Calculations on C3 Si2 Ti1 [I-4m2] (-1% biaxial strain in the (001) plane) with PBE yield a mean atomic volume of 11.3 A^3/atom. With PBE, we obtain for Bi1 In3 Pd8 [P-6m2] a mean atomic volume of 17.7 A^3/atom. With non-SCC DFTB (tight binding), we obtain for orthorhombic tridymite (SiO2) [C222_1] (+2% biaxial strain in the (001) plane) a mean atomic volume of 14.5 A^3/atom. As measured, unstrained SiO2 (C2221) has a volume of 15.08 Å³/atom (diffraction). Calculations on Hf1 O8 Pb1 Si2 [Imm2] with PBEsol yield a mean atomic volume of 10.6 A^3/atom. With r2SCAN, we obtain for ordered Ta0.75Nb0.25N [P3m1] a mean atomic volume of 13.0 A^3/atom. Calculations on ordered Ba0.5Sr0.5Ga2Te4 [C2] with PBEsol yield a mean atomic volume of 32.6 A^3/atom. Calculations on tetragonal WO3 [P4/nmm] (-1% biaxial strain in the (110) plane) with SevenNet-l3i5 (machine-learned potential) yield a mean atomic volume of 14.2 A^3/atom. In experiments on unstrained WO3 (P4/nmm), the volume is 13.83 Å³/atom (diffraction). Calculations on Ag3 Cu3 Sn2 [Pmm2] (-1.5% biaxial strain in the (001) plane) with MACE-MPA-0 (machine-learned potential) yield a mean atomic volume of 17.0 A^3/atom. With r2SCAN, we obtain for δ-WN a mean atomic volume of 10.3 A^3/atom. In experiments on it, the volume is 10.23 Å³/atom (diffraction). Calculations on Fe1 Te2 Zr6 [P-62m] (-3% biaxial strain in the (0001) plane) with PBE yield a mean atomic volume of 20.6 A^3/atom. With PBE, we obtain for La2Sb [I4/mmm] (-0.8% biaxial strain in the (001) plane) a mean atomic volume of 33.3 A^3/atom. Measurements on unstrained La2Sb (I4/mmm) find a volume of 32.32 Å³/atom (diffraction). With SevenNet-0 (machine-learned potential), we obtain for Ag3 Li1 [I4/mmm] (+0.5% biaxial strain in the (001) plane) a mean atomic volume of 17.4 A^3/atom.